* CaCu2P4O14 (space group P-1): r2SCAN meta-GGA formation enthalpy -2.03 eV/atom
* MnTiS4 (space group P2/m): r2SCAN+rVV10 formation enthalpy -1.13 eV/atom
* Co3Ni (space group P63/mmc): r2SCAN meta-GGA formation enthalpy -0.02 eV/atom
* MgSn3Te4 (space group P4/mmm): r2SCAN+rVV10 formation enthalpy -0.44 eV/atom
* RuRb6F12 (space group R-3): r2SCAN meta-GGA formation enthalpy -2.47 eV/atom
* CdKSb (space group P4/nmm): r2SCAN+rVV10 formation enthalpy -0.51 eV/atom
* Sn2Rh3La (space group P6mm): r2SCAN meta-GGA formation enthalpy -0.76 eV/atom
* Hg4Pt (space group Im-3m): r2SCAN meta-GGA formation enthalpy -0.15 eV/atom; vs experiment: formation enthalpy -82 kJ/mol (quoted)
* Bi3Sr5Br (space group P63/mcm): r2SCAN+rVV10 formation enthalpy -1.41 eV/atom
* C8H12CdCl2N6O6 (space group P-1): r2SCAN+rVV10 formation enthalpy -0.48 eV/atom
* ScGdCCl2 (space group P3m1): r2SCAN+rVV10 formation enthalpy -1.78 eV/atom
* ZnCu2Ni (space group P4/mmm): r2SCAN meta-GGA formation enthalpy -0.12 eV/atom
* La4PSe3 (space group I4/mmm): r2SCAN+rVV10 formation enthalpy -2.20 eV/atom
* ZrCrBa2O6 (space group I4/mmm): r2SCAN+U formation enthalpy -3.13 eV/atom
* Pu3AlCs2O12 (space group C2/m): r2SCAN+U formation enthalpy -2.56 eV/atom
* Sn4Pd8Sc3Y (space group R-3m): r2SCAN meta-GGA formation enthalpy -0.89 eV/atom